According to DFT-HSE06, tetragonal GeHf4C4Sn (space group I-4) has a calculated smallest direct gap of 1.135 eV.
At the DFT (LDA) level, tetragonal Li2InGaS4 (space group I-42m) shows a calculated smallest direct gap of 1.838 eV.
According to r2SCANh, rhombohedral Al8PAs5Sb2 (space group R3m) (+1% biaxial strain in the (11-20) plane) has a calculated smallest direct gap of 1.515 eV.
According to rev-vdW-DF2, monoclinic Ga2STe2 (space group C2/m) (+1.2% shear strain between [001] and [010]) has a calculated smallest direct gap of 0.812 eV.
According to HSE06+D3(BJ), orthorhombic MgCa2ZnO4 (space group Pmm2) has a calculated smallest direct gap of 3.357 eV.
At the AM05 level, tetragonal ZnLuAlTe4 (space group I-4) shows a calculated smallest direct gap of 2.105 eV.
As measured, unstrained BaZrN2 (P4/nmm) has a smallest direct gap of 1.99 eV (298 K, diffuse reflectance). At the WC level, tetragonal BaZrN2 (space group P4/nmm) (+3% uniaxial strain along [001]) shows a calculated smallest direct gap of 1.102 eV.
Experiment gives In2O3 (Ia-3) an optical gap of 3.75 eV (undoped). According to evGW0@r2SCAN, In2O3 (space group Cmc21) (-1.5% biaxial strain in the (001) plane) has a calculated smallest direct gap of 2.979 eV.
Experimentally, BeSe (zincblende, F-43m) at ambient pressure has a smallest direct gap of 5.5 eV (direct gap at zone centre). At the DFT-PBEsol level, NiAs-type BeSe (at 6 GPa) shows a calculated smallest direct gap of 2.501 eV.
At the DFT-HSE06 level, orthorhombic AlNbO4 (space group P21212) (+0.5% biaxial strain in the (100) plane) shows a calculated smallest direct gap of 4.099 eV.
At the DFT-r2SCAN level, orthorhombic Mg5TeSe4 (space group Immm) (+2% biaxial strain in the (100) plane) shows a calculated smallest direct gap of 1.298 eV.
According to DFT (LDA), trigonal HfPt2S2Se4 (space group P3m1) has a calculated smallest direct gap of 0.813 eV.
At the DFT-HSE06 level, Pb3ZnSTe3 (space group R3m) shows a calculated smallest direct gap of 1.795 eV, a hole mass (harmonic mean over directions) of 0.645 m_e and a median energy of the optical transitions of 4.299 eV.
At the PBEsol0 level, rhombohedral LiCdSeH (space group R-3m) shows a calculated smallest direct gap of 3.436 eV.
At the r2SCAN+D3(BJ) level, monoclinic C18H12N2O2 (space group C2) (at 2 GPa) shows a calculated smallest direct gap of 2.928 eV.
According to DFT-r2SCAN, orthorhombic BaSr2CaS4 (space group Cmmm) (-3% biaxial strain in the (001) plane, other dimensions held) has a calculated smallest direct gap of 2.517 eV.